Calculated properties

DFT-r2SCAN gives Li2O in P4_2/mnm, #136 a volume of 9.3 Å³ per atom. Experiment gives Li2O (Fm-3m) a volume of 8.23 Å³/atom (diffraction).
DFT-r2SCAN gives Ti3WC4 in R-3m, #166 a volume of 10.2 Å³ per atom.
r2SCAN+rVV10 predicts that CaMgAl in Imma, #74 has a volume of 24.1 Å³ per atom.
r2SCAN+rVV10 gives ordered MgTe0.75S0.25 in P-43m, #215 a volume of 30.3 Å³ per atom.
r2SCAN+rVV10 predicts that Mg3Te2Se in Cc, #9 has a volume of 30.7 Å³ per atom.
r2SCAN+rVV10 predicts that ordered Ag2Te0.5Se2.5 in I4/m, #87 has a volume of 21.5 Å³ per atom.
DFT-r2SCAN predicts that Li2ZrF6 in P-31m, #162 has a volume of 10.9 Å³ per atom. When it is measured, the volume is 11.12 Å³/atom (diffraction).
DFT-r2SCAN predicts that Ca4Ta2O9 in P-3c1 has a volume of 13.4 Å³ per atom.
DFT-r2SCAN gives HfAs2 in Pnma, #62 a volume of 18.8 Å³ per atom.
DFT-r2SCAN predicts that YNi3Ge2 in C2/m has a volume of 14.8 Å³ per atom.
DFT-r2SCAN gives HfTaGe in I4/mmm, #139 a volume of 18.2 Å³ per atom.
r2SCAN+U predicts that Mn3O2(BO3) in Pbam, #55 has a volume of 10.3 Å³ per atom. When it is measured, the volume is 9.74 Å³/atom (diffraction).